Simulation summary

* orthorhombic titanium chromium silicide TiCrSi$_{2}$ (No. 55): r2SCAN meta-GGA D$_{calc}$ 4.86 g/cm3, signed distance to the hull of all other phases (positive above) 50 meV per atom, cohesive energy per atom 4.87 eV/atom, electronic density of states at the Fermi level N(E$_{F}$) 0.53 per eV per atom
* hexagonal strontium indium rhodium oxide SrInRhO$_{4}$ (No. 186): r2SCAN meta-GGA formation energy per atom -1.6 eV/atom
* tetragonal Fe$_{3}$Co$_{5}$ intermetallic (No. 123): r2SCAN with spin-orbit coupling in second variation r2SCAN orbital moment on the atom with the largest magnetic moment 0.051 μ_B
* monoclinic zirconium telluride Zr$_{2}$Te$_{5}$ (No. 11): r2SCAN+rVV10 formation energy per atom -0.9 eV/atom
* Sc4CS4 (C2/m): r2SCAN meta-GGA magnetization M 0.0 μB/atom
* Sr3PtTe4 (C2/m): r2SCAN meta-GGA D$_{calc}$ 5.82 g/cm3, signed distance to the hull of all other phases (positive above) 35 meV per atom, cohesive energy per atom 4.11 eV/atom, electronic density of states at the Fermi level N(E$_{F}$) 0.14 per eV per atom
* trigonal SnGeC (No. 147): r2SCAN meta-GGA (remark: the magnetic order is undecided) largest atom-resolved magnetic moment 0.16 μ_B, saturation magnetic polarisation J$_{s}$ 0.01 T, absolute DOS spin polarization at E$_{F}$ 27 %
* monoclinic La$_{2}$SiOSe$_{4}$ (No. 4), spin polarization neglected: r2SCAN+rVV10 volume 26 Å3/atom
* orthorhombic calcium platinum arsenide Ca$_{3}$PtAs$_{2}$ (No. 62): r2SCAN meta-GGA bulk elastic modulus 55 GPa
* hexagonal ZrNbMn$_{3}$Al intermetallic (No. 186): r2SCAN meta-GGA wavenumber of the lowest optical phonon at the Γ point 116 1/cm, frequency of the highest optical mode at q = 0 neglecting LO–TO splitting 392 1/cm
* orthorhombic Rb$_{3}$SbTe$_{4}$(013) (No. 62): r2SCAN+rVV10 surface formation energy 0.3 J/m2
* orthorhombic zirconium niobium silicide ZrNbSi$_{2}$ (No. 31): r2SCAN meta-GGA formation energy per atom -0.8 eV/atom
* tetragonal gold indium zirconium oxide AuInZrO$_{5}$ (No. 90), spin polarization neglected: r2SCAN+rVV10 formation energy per atom -2.0 eV/atom
* orthorhombic strontium niobium tungsten oxide SrNbWO$_{6}$ (No. 31): r2SCAN meta-GGA (remark: the magnetic order is undecided) largest atom-resolved magnetic moment 0.16 μ_B, saturation magnetic polarisation J$_{s}$ 0.04 T, absolute DOS spin polarization at E$_{F}$ 21 %, energy of the lowest non-ferromagnetic order relative to the ferromagnetic state 0.0 meV per magnetic atom
* rhombohedral MoCuAsS (No. 160): r2SCAN+rVV10 bulk elastic modulus 133 GPa
* Fr2AgBiBr6 (Fm-3m), (311) surface: r2SCAN meta-GGA surface formation energy 0.2 J/m2
* monoclinic Mo$_{2}$B$_{2}$O$_{9}$ (No. 14): r2SCAN meta-GGA D$_{calc}$ 3.59 g/cm3, signed distance to the hull of all other phases (positive above) 27 meV per atom
* cubic TaVFe$_{4}$ intermetallic (No. 216), j: 0.95, double counting: fixed, bands: r2scan, kelvin: 600: r2SCAN+DMFT at 600 K with J = 0.95 eV and a fixed double counting, paramagnetic DMFT spectral gap in the paramagnetic state 0.0 eV, largest long-lived local moment of the paramagnet along a single axis from dynamical mean-field theory 1.19 μ_B, largest instantaneous local magnetic moment along one axis from DMFT 2.43 μ_B
* hexagonal Hg$_{3}$AsS$_{4}$Cl (No. 186): HSE06 hybrid DFT calculated bandgap 2.3 eV; vs measured: band gap = 2.41 eV (optical absorption)
* tetragonal manganese zirconium sulfide Mn$_{2}$ZrS$_{4}$ (No. 91): r2SCAN+rVV10 largest atom-resolved magnetic moment 4.26 μ_B, saturation magnetic polarisation J$_{s}$ 0.00 T, energy of the lowest non-ferromagnetic order relative to the ferromagnetic state -103.1 meV per magnetic atom
* orthorhombic thallium barium fluoride TlBaF$_{5}$ (No. 19): r2SCAN+rVV10 magnetization M 0.0 μB/atom
* monoclinic barium bismuth gallium oxide Ba$_{2}$BiGaO$_{5}$ (No. 4): r2SCAN+U formation energy per atom -2.4 eV/atom
* VMoCoAgZnSi (P1): r2SCAN meta-GGA (remark: the magnetic order is undecided) largest atom-resolved magnetic moment 0.81 μ_B, saturation magnetic polarisation J$_{s}$ 0.00 T, absolute DOS spin polarization at E$_{F}$ 0.00 %, energy of the lowest non-ferromagnetic order relative to the ferromagnetic state -1 meV per magnetic atom
* trigonal barium silver tungsten telluride Ba$_{2}$Ag$_{2}$WTe$_{5}$ (No. 147): r2SCAN meta-GGA magnetization M 0.0 μB/atom